Calculated properties

Q: What does r2SCAN give for LaNa2O6I (space group #148) ((11-20) in-plane biaxial strain of -2%)?
A: The calculated smallest direct gap is 3.753 eV.

Task: estimate the GW (G₀W₀@HSE06) result for Rb2BeO2 (space group I4/mmm).
Answer: calculated smallest direct gap 5.346 eV

Q: What does HSE06 give for tantalum pentoxide (space group #65) (initial space group P2/m)?
A: The calculated smallest direct gap is 4.288 eV and the energy relative to the Cmmm structure is 0.00 meV/atom.
When Ta2O5 (Amm2) is measured, the band gap is 4.0 eV (powder, diffuse reflectance).

Q: What does DD-r2SCANH give for tetragonal lead titanate (space group #99) ([100] axis strained by +2%, remaining dimensions unchanged)?
A: The calculated smallest direct gap is 4.430 eV.